First-principles data

formula & space group & functional & bulk modulus [GPa] & measured \\
\hline
tetragonal Sc$_{2}$FeRh$_{5}$B$_{2}$ & P4/mbm & DFT-r2SCAN & 213 & - \\
NaFe4In2SbO12 & Pmma & r2SCAN+U & 169 & - \\
Nd2CoMnO6 & P21/c & r2SCAN+U & 174 & - \\
orthorhombic ZnIn$_{2}$P$_{2}$Te & Pmn2$_{1}$ & r2SCAN+rVV10 & 64 & - \\
monoclinic HgZn$_{2}$In$_{4}$Se$_{9}$ & C2 & r2SCAN+rVV10 & 39 & - \\
NaAg2Fe5S9 & P21 & DFT-r2SCAN & 37 & - \\
hexagonal ReB2 & P63/mmc & DFT-r2SCAN & 354 & bulk modulus = 360 GPa (hexagonal ReB2, synchrotron powder XRD in diamond anvil cell) \\
hexagonal Ti$_{2}$MoFe$_{6}$ & P6$_{3}$/mmc & DFT-r2SCAN & 162 & - \\
cubic CaCu$_{3}$Tc$_{4}$O$_{12}$ & Im$\bar{3}$ & r2SCAN+U & 229 & - \\
cubic WRu$_{27}$Si$_{26}$ & Pm$\bar{3}$m & DFT-r2SCAN & 281 & - \\
W3Co5B2 & Cmmm & DFT-r2SCAN & 284 & - \\
Fe3Rh5Si2 & P4/mbm & DFT-r2SCAN & 202 & - \\
hexagonal LiMnPd$_{2}$ & P$\bar{6}$m2 & DFT-r2SCAN & 91 & - \\
tetragonal Al$_{2}$SbAs & I$\bar{4}$2d & DFT-r2SCAN & 65 & - \\
monoclinic CoF$_{3}$ & C2/c & r2SCAN+U & 35 & - \\
monoclinic Y$_{2}$IrGe$_{2}$ & C2/m & DFT-r2SCAN & 106 & - \\
tetragonal Fe$_{6}$NiRh$_{4}$Ga & I$\bar{4}$m2 & DFT-r2SCAN & 203 & - \\
rhombohedral FeO(OH) & R3m & r2SCAN+U & 99 & FeO(OH) (phase not stated): bulk modulus = 111 GPa \\
tetragonal BiSbO$_{2}$Se & I4mm & r2SCAN+rVV10 & 66 & - \\
TaVFe2SnSb & P-4m2 & DFT-r2SCAN & 113 & - \\
hexagonal ThN & P6$_{3}$/mmc & DFT-r2SCAN & 172 & ThN (NaCl-type, Fm-3m): bulk modulus = 175 GPa (synchrotron XRD) \\
LiAlTe2 & I-42d & r2SCAN+rVV10 & 32 & - \\
B2 CoBe & - & DFT-r2SCAN & 208 & - \\
Ac8Ru4O19 & P-4 & DFT-r2SCAN & 110 & - \\
orthorhombic VSI & Pnma & r2SCAN+rVV10 & 29 & - \\
rutile MnO$_{2}$ & - & DFT-r2SCAN & 256 & bulk modulus = 260 GPa (pyrolusite, isothermal) \\
monoclinic Mg$_{10}$Mn$_{2}$V$_{3}$O$_{15}$ & Cm & r2SCAN+U & 169 & - \\
monoclinic Ba$_{2}$Au(PO$_{4}$)$_{2}$ & C2/m & DFT-r2SCAN & 63 & - \\
orthorhombic TaCuSi & Pnma & DFT-r2SCAN & 207 & - \\
monoclinic Cu$_{8}$Cr$_{4}$Ge$_{3}$O$_{16}$ & P2/m & r2SCAN+U & 153 & - \\
GdY3RuCl5 & P1 & r2SCAN+U & 21 & - \\
monoclinic Ba$_{4}$Sb$_{2}$O$_{9}$ & P2$_{1}$/c & DFT-r2SCAN & 78 & - \\